First-principles data

crystal; space group; system; method; average volume per atom [Å^3/atom]; expt.
BaAl4GeSi2; P4/mmm, No. 123; -; SG4; 21; -
low-pressure magnesium boron nitride; -; -; PET-OMat-S (machine-learned potential); 13; volume = 12.46 Å³/atom (diffraction)
CoIrAg; I4mm; -; PBEsol; 14; -
K3Ag2AuCl6; C2/m, No. 12; -; rev-vdW-DF2; 37; -
C54 RuAl2; -; +0.75% strain applied along the [010] axis; r2SCAN; 14; -
L12 MnNi3; -; -2% strain applied along the [110] axis; HSE06; 11; unstrained MnNi3 (Pm-3m): volume = 11.60 Å³/atom (diffraction)
YPd2Al; P63/mmc; at 6 GPa; r2SCAN; 18; -
CaMnCr4Se8; F-43m; -; PBEsol; 22; -
Mo2SSe2Te; Pm, No. 6; under biaxial strain of +1% in the (001) plane; rVV10; 22; -
scheelite-type YVO4; I41/a; -; PBEsol; 12; YVO4 (I41/amd): volume = 13.28 Å³/atom (diffraction)
gallium oxide; R-3, No. 148; at a pressure of 9 GPa; rMS-RPBEl; 10; Ga2O3 (C2/m) at ambient pressure: volume = 10.44 Å³/atom (273 K, diffraction)
In3Ga5Sb8; R3m; -; PET-OMAD-S (machine-learned potential); 31; -
KGeNO; Pmmn, No. 59; -; PBEsol; 12; -
ScGaCu2O4; P-6m2; 2 + 2 superlattice; PET-MAD-S 1.6 (machine-learned potential); 12; -
BaSr2Ti3O9; P4/mmm, No. 123; -; MACE-MPA-0+D3(BJ) (machine-learned potential); 12; -
Al4N3P; Pmm2, No. 25; -; HSEsol; 12; -
Mn3Co4Zn; R-3m; -; r2SCAN+rVV10; 12; -
tungsten dioxide; Fm-3m, No. 225; -; r2SCAN; 10; WO2 (P21/c): volume = 11.09 Å³/atom (diffraction)
Mg4HgSeTe4; Imm2, No. 44; -; r2SCAN; 33; -
MgAlIn2; I-4m2, No. 119; -; LDA; 21; -
TiMnCoSn; F-43m, No. 216; under biaxial strain of -1.5% in the (001) plane; r2SCAN-L; 14; -
ScRhPtPd; Pmmm, No. 47; -; r2SCAN; 15; -
RuPt4; I4/m; -; r2SCAN; 15; -
YRu2P2; Fmmm, No. 69; -; PET-OMat-S (machine-learned potential); 16; -
TiRh2Ga; I4/mmm, No. 139; -; vdW-DF-C09; 14; -
PtTiGeSi; Pmn2_1, No. 31; -; r2SCAN; 16; -
Ru2GeSi; Fm-3m, No. 225; -; MACE-MPA-0 (machine-learned potential); 13; -
Zr2TiNb6; Fmmm, No. 69; at a pressure of 3 GPa; r2SCAN; 19; -
PbBrI; R-3m, No. 166; under biaxial strain of -2% in the (0001) plane; LDA; 35; -
K2AsF5; I4mm, No. 107; -; SCAN+rVV10; 16; -
calcium peroxide; I4_1/amd, No. 141; -; PBEsol; 16; -
Y2Au2In; Cmmm, No. 65; -; LDA; 22; -